trigermanium tetranitride (Ge₃N₄) (I-43d, #220), point defect C(N), substitution level 1/16
functional: SevenNet-0 (machine-learned potential)
ΔE_sub: 2.42 eV

SnGe (P-3m1), (10-10) surface, 3.7 Å film, hydrogen-capped
functional: DFT (r2SCAN)
VBM depth below vacuum: 4.62 eV

InPbTe2 (R-3m), Cl substituting for Te, 7.14% Cl
functional: DFT (PBE)
electronic density of states near the Fermi level (within about 0.4 eV): 0.426 states/eV per atom

LaScBr₄Cl₂ (Pm, #6)
functional: DFT (PBEsol)
one-third of the trace of the high-frequency dielectric tensor: 4.251
long-wavelength index of refraction (isotropic average): 2.062

Ba₂PbHfO₆ (P4/mmm, #123), point defect F(O) (next to 1 Hf and 1 Pb), substitution level 1/24
functional: r2SCAN+rVV10
ΔE_sub: -0.85 eV

lithium gallium ditelluride (LiGaTe₂), slab model of the (11-20) surface, ~11 Å thick, indexed on the ordered crystal's axes
functional: DFT (r2SCAN)
computed direct band gap: 1.026 eV

In2S3 (R-3c)
functional: PET-MAD-S 1.6+D3(BJ) (machine-learned potential)
E_form: -0.84 eV/atom
measured: In2S3 (SOL-A): formation enthalpy = -85 kcal/mol (298 K)

half-Heusler NbRuSb(110) surface (F-43m, #216), 8.7 Å thick film
functional: DFT (PBE)
VBM depth below vacuum: 4.18 eV

strontium zirconium trioxide (SrZrO₃) (Pnma, #62), (001) surface plane, 8.6 Å thick film
functional: DFT (PBE)
computed band gap: 3.54 eV

sphalerite-type cadmium(II) telluride
functional: bond-order (force field)
average volume per atom: 34.1 Å³ per atom
measured: volume = 34.01 Å³/atom (diffraction)

ordered Hf₀.₂₅Zr₀.₇₅O₂ (P-42m, #111)
functional: HSE06@PBE
computed largest gap near EF: 6.186 eV
computed highest occupied to lowest unoccupied eigenvalue gap: 6.186 eV

delafossite silver indium oxide (R-3m, #166)
functional: DFT (PBE)
average volume per atom: 15.4 Å³ per atom
measured: volume = 14.63 Å³/atom (diffraction)

TaNb (Pm-3m)
functional: PET-MAD-S 1.6 (machine-learned potential)
bulk modulus B: 121 GPa

HfW(110) surface (Pm-3m, #221), 11.6 Å thick film
functional: DFT (LDA)
electronic density of states near the Fermi level (within about 0.2 eV): 1.352 states/eV per atom

diniobium pentoxide (Nb₂O₅), neutral point defect v(Nb) (5-fold site) in a sheet, supercell size: 28 atoms, chemical potential limit: O-rich
functional: DFT (r2SCAN)
defect formation enthalpy ΔHf: 4.91 eV

L12 Fe₃Pt(111) surface, 6.4 Å thick film
functional: DFT (PBEsol)
E_vac − EF: 5.02 eV

caesium hexafluorogermanate (Cs₂GeF₆) (Fm-3m, #225), (110) surface plane, 13.0 Å thick film
functional: PBE0@PBE
computed direct band gap: 8.867 eV

ordered In₀.₅Ga₁.₅O₃ (R3, #146), point defect Si(Ga) (site 3 of 3), substitution level 1/12
functional: SevenNet-0 (machine-learned potential)
ΔE_sub: -1.21 eV

PbSnSSe(11-20) surface (R3m, #160), 6.4 Å thick film
functional: DFT (LDA)
computed direct band gap: 0.876 eV

C₂Si(11-20) surface (P3m1, #156), 5.9 Å thick film
functional: WC
VBM depth below vacuum: 5.05 eV

rubidium fluoride (RbF) (Fm-3m, #225), (001) surface plane, 13.7 Å thick film
functional: HSE06@PBE
VBM depth below vacuum: 7.44 eV

ordered Cd₀.₇₅Hg₀.₂₅Se₀.₂₅Te₀.₇₅ (R3m, #160)
functional: Stillinger-Weber (force field)
average volume per atom: 32.3 Å³ per atom

cubic gallium(III) antimonide, neutral point defect v(Sb), 32-atom supercell
functional: DFT (LDA)
computed highest occupied to lowest unoccupied eigenvalue gap: 0.000 eV

SnWTe₄ (P-6m2, #187), point defect In(Sn), substitution level 1/4
functional: rev-vdW-DF2
ΔE_sub: 0.00 eV